Simulation summary

Measurements on unstrained BrIn (Cmcm) find a volume of 32.67 Å³/atom (diffraction).
Q: What does DFT-LDA give for orthorhombic BrIn (Cmcm, orthorhombic) (-4.5% biaxial strain in the (010) plane)?
A: The volume is 27.8 Å³/atom.

Q: What does PET-OMat-S (machine-learned potential) give for Ta7Ru (I4/mmm)?
A: The volume is 17.6 Å³/atom.

Task: estimate the GGA-PBEsol result for monoclinic GaMgN3Si (Cc, monoclinic) (+2% biaxial strain in the (001) plane).
Answer: volume 11.2 Å³/atom

In experiments on Mg2Sn (Fm-3m), the volume is 25.73 Å³/atom (diffraction).
Q: What does MS2 give for antifluorite Mg2Sn?
A: The volume is 25.7 Å³/atom.